DFT results

crystal	symmetry	case	experimental value	method	remark	E_vac − E_VBM [eV]
KAlMo2O8	P-3m1	(10-10) surface, 9.7 Å film	-	GGA-PBEsol	-	6.4
zincblende HgTe (110) surface	-	9.2 Å thick layer	HgTe (F-43m): ionisation energy = 5.5 eV (photoelectric threshold)	GGA-PBE	-	4.9
Ba4In2S5Te2 (100) surface	P4/mbm	8.5 Å thick layer	-	GGA-PBE	-	4.9
brookite (TiO2)	-	(010) surface, 4.6 Å thick layer	TiO2 (phase not stated): ionisation energy = 7.3 eV	GGA-PBEsol	-	8.1
ordered Hg0.5Mg0.5Te (11-20) surface	R3m	6.9 Å thick layer	-	HSE06@PBE	-	5.7
ZrS2	-	neutral S-on-Zr antisite defect (S_Zr) in a sheet, 36 atoms per supercell	-	HSE06	doubtful	6.9
PbSnS2	-	sheet	-	GGA-PBE	doubtful	4.1
Ge3SSeTe (11-20) surface	P3m1	7.9 Å thick layer	-	r²SCAN	-	5.1
Sb2Te3	-	two-dimensional crystal	-	GGA-PBE	-	5.0
Sc2TiSiO7 (010) surface	Cm	4.3 Å thick layer	-	GGA-PBEsol	-	5.3
InSc2N3	Immm	(010) surface, 6.8 Å film	-	LDA	-	4.4
Sn2Ge2P2IBr	-	two-dimensional crystal	-	GGA-PBEsol	doubtful	5.3
β-Si3N4 (0001) surface	P63/m	7.3 Å thick layer	-	revPBE+D3	-	5.7
PbSe	Cmcm	two-dimensional crystal, N = 3 layers	-	WC	-	4.5
As2S3	P21/c	two-dimensional crystal, 1L nanosheet	-	HSE06	-	6.4
ordered ZnS0.5Te0.5 (11-20) surface	P3m1	6.1 Å thick layer	-	PBEsol+D3(BJ)	-	5.6
zincblende CdSe (110) surface	-	4.3 Å thick layer	CdSe (phase not stated): ionisation energy = 6.62 eV (single crystal, (110) face, 1x1 surface)	r²SCAN	-	6.0
InAl2P2As (11-20) surface	P3m1	4.0 Å thick layer	-	GGA-PBEsol	-	5.7
GeSiO4	P21/c	(010) surface, 4.3 Å film	-	GGA-PBEsol	-	8.7
w-BN (10-10) surface	-	6.6 Å thick layer	-	GGA-PBEsol	-	5.8
Ga2AlAs2Sb (010) surface	Imm2	8.3 Å thick layer	-	HSEsol	-	5.2
HfO2 (100) surface	Pca21	10.4 Å thick layer	-	GGA-PBEsol	-	7.2
BeZn2SSe2 (11-20) surface	P3m1	3.8 Å thick layer	-	HSE06	-	6.8
CaF2	-	thin film exposing the (010) face, t ≈ 7 Å, outermost F atoms replaced with Br	-	HSEsol	-	8.4
GaS	R3m	sheet, 2 layers	GaS (P63/mmc): ionisation energy = 6.5 eV (ultraviolet photoemission in ultrahigh vacuum)	PBE+D3(BJ)	-	5.9
Cs2PtCl3I3 (11-20) surface	R3m	8.0 Å thick layer	-	GGA-PBE	-	6.0
Pb3SSe2 (001) surface	Immm	12.8 Å thick layer	-	revTPSS	-	4.7
ZrSn2S6	-	two-dimensional crystal	-	rSCAN	-	7.0
ordered In0.5Al0.5N (11-20) surface	R3m	5.0 Å thick layer	-	LAK	-	5.1
Zr4S4TeSe3	-	two-dimensional crystal	-	GGA-PBEsol	-	5.4
PtTeSe	-	two-dimensional crystal	-	HSE06	doubtful	5.2
Al2B3P5 (010) surface	Cm	6.8 Å thick layer	-	LDA	-	5.7